DFT results

Compound	Space group	Case	Functional	Calculated band gap [eV]	lab value
Tl2InI3	No. 65	under 4.5 GPa	LDA	0.0	-
NaHTa2O6	No. 146	-	PBE0@PBE	6.2	-
Si5Ge7	No. 8	-	HSE06@PBE	0.8	-
Bi2Si3O9	No. 176	-	HSE06@PBE	4.8	-
SiGeAs2O	No. 4	-	HSE06@PBE	1.5	-
BaPbZr2O6	Pmm2	-3.6% uniaxial strain along [100]	LDA	3.4	-
In4PAs2Sb	Cm	-	PBE	0.0	-
Hf3ZrO8	P-4m2	-0.8% biaxial strain in the (110) plane	PBE	4.5	-
WSeTe	No. 187	-	LDA	0.7	-
Rb2PdC2	No. 164	-	AM05	1.5	optical gap 2.77 eV (at the absorption edge's inflection point, at an unstated temperature, by diffuse reflectance, on a powder)
Y2ScGaAlN5	No. 8	uniaxial [100] strain of -0.75%	GLLB-SC	2.6	-
PbZn5SeTe5	No. 156	-	PBE	0.2	-
zinc-blende AlP	F-43m	+2.4% biaxial strain in the (110) plane, other dimensions held	GW (G₀W₀@PBE)	2.3	unstrained AlP (F-43m): band gap 2.45 eV (300 K)
hexagonal WO3	P6/mmm	-	PBEsol	0.6	WO3 (hexagonal, P6/mmm): band gap 2.74 eV (nanostructure, UV-vis diffuse reflectance)
LaLuTaNbO8	No. 3	-	HSE06	5.0	-
ordered Hf0.5Zr0.5N	No. 12	-	LDA (VWN)	0.0	-